Simulation summary

Task: estimate the DFT-PBE result for In4Al3GaO12 (R3, #146).
Answer: theoretical band-gap energy 2.2 eV

Q: What does DFT-PBE give for the (10-10) surface of h-ZrRuP (P-62m) (22.2 Å film)?
A: The N(E) within ~0.2 eV of EF is 0.628 states/eV per atom.

Task: estimate the r2SCAN+rVV10 result for a V_O⁰ center (site 6 of 6) in WMoO6 (Pm, #6) (32-atom cell, chemical potentials of the pure elements) (remark: doubtful: it includes the strain energy of another functional's geometry).
Answer: formation energy 3.9 eV

Task: estimate the PET-OMAD-S (machine-learned potential) result for AlGa3N2P2 (P3m1, #156).
Answer: VRH shear modulus G 52.74 GPa, polycrystalline Young's modulus (Hill) 136.3 GPa, C11 169.4 GPa, C12 72.79 GPa, C13 64.83 GPa and C33 250.6 GPa

Q: What does DFT (r2SCAN) give for the (11-20) surface of InScO3 (P3m1) (11.8 Å film)?
A: The VBM depth below vacuum is 5.4 eV.

Q: What does DFT-PBEsol give for TaNbC2 (P-6m2) (remark: without LO-TO splitting)?
A: The highest phonon wavenumber at q = 0 (without LO–TO splitting) is 693 1/cm.

Q: What does PET-OMat-S (machine-learned potential) give for melonite (NiTe2)?
A: The E_f is -0.2 eV/atom.
When it is measured, the formation enthalpy is -21 kcal/mol (298 K).

Task: estimate the LDA (VWN) result for the (001) surface plane of AuZr2 (I4/mmm, #139) (slab thickness = 11.4 Å).
Answer: N(E) within ~0.2 eV of EF 1.325 states/eV per atom

Task: estimate the HSE06@PBE result for a 2D slab of GeSe.
Answer: VBM depth below vacuum 4.5 eV

Q: What does MACE-MPA-0 (machine-learned potential) give for a Cu_Zr⁰ center in Zr3Cu2Zn (Fd-3m, #227) (24-atom cell, chemical potentials of the pure elements)?
A: The formation energy is 0.4 eV.

Task: estimate the hybrid DFT (HSE06) result for the (110) surface plane of roquesite (CuInS2) (slab thickness = 7.9 Å).
Answer: theoretical band-gap energy 1.7 eV
Experimentally, bulk CuInS2 (chalcopyrite, I-42d) has a band gap of 1.53 eV (single crystal, 300 K, spectroscopic ellipsometry).

Task: estimate the DFT (r2SCAN) result for the (100) surface of KCdSb (P4/nmm) (9.6 Å film).
Answer: VBM depth below vacuum 3.3 eV